Within GLLB-SC, the (110) surface of 3C-SiC (F-43m) (6.2 Å film, hydrogen-capped) is found to have a computed band gap Eg of 4.14 eV. Measurements on bulk SiC (β (cubic, diamond-type), F-43m) find a band gap of 2.2 eV.

rhombohedral Cd2TiSnO6 (cadmium titanium tin oxide) (R3, #146) was studied in GGA-PBE, where its computed band gap Eg equals 2.24 eV.

A freestanding sheet of Ge2SeS was studied in optB86b-vdW, where its computed band gap Eg equals 1.12 eV.

rhombohedral InSbSeTe2 (R3m, #160) was studied in GGA-PBE (remark: doubtful: the gap is so narrow that the bands may be crossed or inverted), where its computed band gap Eg equals 0.08 eV.

Within HSE06@PBE, alpha-CsHF2 (I4/mcm, #140) is found to have a computed band gap Eg of 8.76 eV.

The (110) surface of LiZnN (F-43m) (7.0 Å film) was studied in GGA-PBE, where its computed band gap Eg equals 0.49 eV. Experimentally, bulk LiZnN (F-43m) has a band gap of 1.98 eV (photoacoustic spectroscopy).

Within HSE06 hybrid DFT, rutile (TiO2) is found to have a computed band gap Eg of 3.36 eV. In the lab, it shows a band gap of 3.0 eV (rutile).

Within GGA-PBEsol, tetragonal BiCuOTe (P4/nmm, #129) is found to have a computed band gap Eg of 0.00 eV. When it is measured, the band gap is 0.4 eV (approximate value).